Simulation summary

When CrGeTe3 (R-3) is measured, the volume is 27.36 Å³/atom (270 K, diffraction). We ran r2SCAN+rVV10 on CrGeTe₃ (R3̄, no. 148) and found that its cell volume per atom is 28.3 Å^3/atom. We ran r²SCAN on LaRuIrSi2 (I-4m2) and found that its shear modulus G is 96 GPa and its Young modulus is 235 GPa. When LaSi (Cmcm, no. 63) is calculated with a learned potential, on slabs that it relaxed and DFT didn't, the average surface energy of the equilibrium crystal shape from slabs relaxed with a machine-learned potential rather than DFT is 1.06 J/m2, the Wulff area fraction of the main facet family from slabs relaxed with a machine-learning potential but not with DFT is 46 %, the flatness of the equilibrium crystal shape from slabs relaxed with a machine-learning potential rather than DFT is 1.08, the equilibrium crystal shape (ECS) elongation from MLFF-relaxed slabs without DFT relaxation is 1.24 and the equilibrium morphology sphericity (slabs optimised by ML potential, not by DFT) is 0.91. We ran HSE06 on Zn8Ga4TaSb3N16 (P1) and found that its calculated minimum direct energy gap is 2.32 eV. In the lab, CaTe (Fm-3m) shows an optical gap of 4.1 eV. We ran HSE06 on CaTe (P63/mmc) and found that its calculated energy gap is 2.77 eV. We ran r²SCAN on 3R-NiAgO₂ (R3̄m, no. 166) (remark: the magnetic order is undecided) and found that its magnetic moment is 0.25 μB/atom. We ran HSE06 on ZnBa₂O₂Te (P4/mmm, no. 123) and found that its cell volume per atom is 22.1 Å^3/atom. When Zn₃Au₂Cu₉Pd₂Sb₂ (I4/mmm, no. 139) is calculated with r²SCAN, the cell volume per atom is 14.4 Å^3/atom.